Simulation summary

Formula  Space group  Theory  Remark  Result  experimental value
F6SrTc  R-3  r²SCAN  -  electron density-of-states effective mass 8.2 m_0; Nc at room temperature 5.9e+20 cm⁻³; CB1–CB2 separation within the CBM spin channel 0.00 eV; energy separation to the opposite-spin conduction band minimum 1.48 eV; effective hole mass 16 m_0; effective hole mass for density of states calculations 22 m_0  -
CoMn2N8Sr8  C2/m  r²SCAN  -  plasma frequency ωp 1.01 eV; vF,rms 1.78 ×10⁵ m/s; λ × ρ0 92.2 ×10⁻¹⁶ Ω m²; smallest intraband plasma frequency 0.12 eV; largest intraband plasma frequency 1.71 eV; product of resistivity and electron mean free path along the most favourable axis 32.5 ×10⁻¹⁶ Ω m²  -
H2O6P2Zr  P-3  r²SCAN+rVV10  -  volume 12.3 Å³/atom  H2O6P2Zr (P-3m1): volume = 12.89 Å³/atom (diffraction)
Zn7Ga  I4/mmm  r²SCAN  -  interband part of Im ε(ω) at a photon energy of 3 eV 10; interband part of Im ε(ω) at a photon energy of 5 eV 1.6  -
Zr5Cr  C2/m  r²SCAN  -  number of 4d electrons per zirconium atom in filled states 3.1; zirconium 4d band centre (filled states only, Fermi level at zero) -1.43 eV; number of 3d electrons per chromium atom in filled states 4.8; chromium 3d band centre (filled states only, Fermi level at zero) -2.36 eV  -
H3NiO7STb  P212121  HSE06  4f moments left out  size of the largest magnetic moment inside any nickel atomic sphere 1.72 Bohr magnetons  -
GaS2TeY4  P2/m  r²SCAN  -  mean Y Bader volume 16.4 Å³; mean Ga Bader volume 34.1 Å³; mean Te Bader volume 37.7 Å³; mean S Bader volume 29.0 Å³  -
AuN2SnTi4  P-6m2  r²SCAN  -  number of 5p electrons per tin atom in filled states 2.8; tin 5p band centre (filled states only, Fermi level at zero) -4.21 eV; number of 2p electrons per nitrogen atom in filled states 4.1; nitrogen 2p band centre (filled states only, Fermi level at zero) -5.68 eV  -